Computed values

monoclinic CoNiTe4 (space group C2/m) | r2SCAN+rVV10 | interband ε2 at 3 eV: 10 | interband ε2 at 5 eV: 6.5
orthorhombic CaO4SnZn (space group Imma) | r²SCAN | r2SCAN gap without SOC: 2.24 eV
HfRhIrSn (space group F-43m) | r²SCAN | number of 5d electrons per hafnium atom in filled states: 2.9 | barycentre of the filled part of the Hf 5d band referenced to the Fermi energy: -3.79 eV | number of 4d electrons per rhodium atom in filled states: 8.5 | barycentre of the filled part of the Rh 4d band referenced to the Fermi energy: -3.09 eV | number of 5d electrons per iridium atom in filled states: 8.1 | barycentre of the filled part of the Ir 5d band referenced to the Fermi energy: -3.51 eV
AlC3Nb4 MAX phase | r²SCAN | free-carrier plasma frequency: 3.08 eV | rms electron group velocity at EF: 4.11 ×10⁵ m/s | ρ0 × λ: 22.4 ×10⁻¹⁶ Ω m² | minimum plasma frequency: 2.28 eV | plasma frequency along the direction where it is highest: 3.42 eV | ρλ product along the best axis: 18.7 ×10⁻¹⁶ Ω m²
alpha-BrNTi | r2SCAN+rVV10 | bulk elastic modulus: 49 GPa
trigonal MnO9Sr3Ti2 (space group P-3m1) | r2SCAN+U | average Bader volume of Sr: 15.2 Å3 | average Bader volume of Mn: 6.5 Å3 | average Bader volume of Ti: 6.6 Å3 | average Bader volume of O: 12.1 Å3
Pd5InAl2 (space group I4/mmm) | r²SCAN | C_abs/V of a small sphere in water (400–700 nm): 25 μm²/μm³ | C_abs/V of a small sphere in water (700–1350 nm): 5.0 μm²/μm³
orthorhombic CuIrSr (space group Imma) | r²SCAN | L* (CIELAB colour): 80 | CIELAB a* (+ red, − green): 1 | CIELAB b* (+ yellow, − blue): 3 | CIELAB chroma C*: 3
hexagonal Ge3La3Sc2 (space group P6_3/mcm) | r²SCAN | enthalpy of formation: -0.78 eV/atom
cubic Tc2TiV (space group Fm-3m) | r²SCAN | reflectivity at 450 nm: 58 % | reflectivity at 550 nm: 55 % | reflectivity at 633 nm: 59 % | reflectivity at 650 nm: 59 %
tetragonal Cl6Cs2NaPu (space group I4/m) | r2SCAN+rVV10 | enthalpy of formation: -2.42 eV/atom; vs measured: Cl6Cs2NaPu (ideal cryolite (elpasolite), cubic, Fm-3m): formation enthalpy -2292 kJ/mol (single crystal, 298 K, solution calorimetry with thermochemical cycle)
NaZn2(SO3)2(OH)·H2O (space group P-1) | HSE | theoretical energy gap: 6.22 eV
monoclinic Ga2O9Y4 (space group P2_1/c) | r²SCAN | average Bader volume of Y: 12.7 Å3 | average Bader volume of Ga: 9.6 Å3 | average Bader volume of O: 15.6 Å3
hexagonal AgO2Y (space group P6_3/mmc) | r²SCAN | bulk elastic modulus: 116 GPa
monoclinic IrPdSb4 (space group P2_1/c) | r²SCAN | enthalpy of formation: -0.34 eV/atom
hexagonal Ge2IrSc6 (space group P-62m) | r²SCAN | total magnetic moment per atom: 0.18 μB per atom
C24H32CuN8O4S2 (space group P-1) | r2SCAN+rVV10 | bulk elastic modulus: 16 GPa
BaPd4Ag2 (space group I4/mmm) | r²SCAN | absolute value of eQV_zz/h at the palladium nucleus: 89.8 MHz | highest nuclear quadrupole resonance frequency of palladium: 24.2 MHz | EFG Vzz (Ag): -1.52 ×10²¹ V/m² | silver electric field gradient (EFG) asymmetry parameter: 0.00
trigonal Al4Si6Y3 (space group P-3m1) | r²SCAN | cell volume per atom: 19.8 A^3/atom
rhombohedral AgBr12La7 (space group R-3) | r2SCAN+rVV10 | cell volume per atom: 33.8 A^3/atom
tetragonal H5NiSr2 (space group I4mm) | r²SCAN | VB1–VB2 splitting in the spin channel of the VBM: 0.57 eV
RhPtCuSn (space group F-43m) | r²SCAN | C_abs/V of a small sphere in water (400–700 nm): 21 μm²/μm³ | C_abs/V of a small sphere in water (700–1350 nm): 6.9 μm²/μm³
tetragonal As3Ba2GePt4 (space group P-4m2) | r²SCAN | width of the photon-energy range with hyperbolic dispersion: 0.00 eV | average interband ε₂ between 800 and 2500 nm: 26
vacancy-ordered double perovskite Cl6K2Ti (space group Fm-3m) | HSE | theoretical Eg (direct): 3.40 eV | theoretical Eg^SOC: 3.37 eV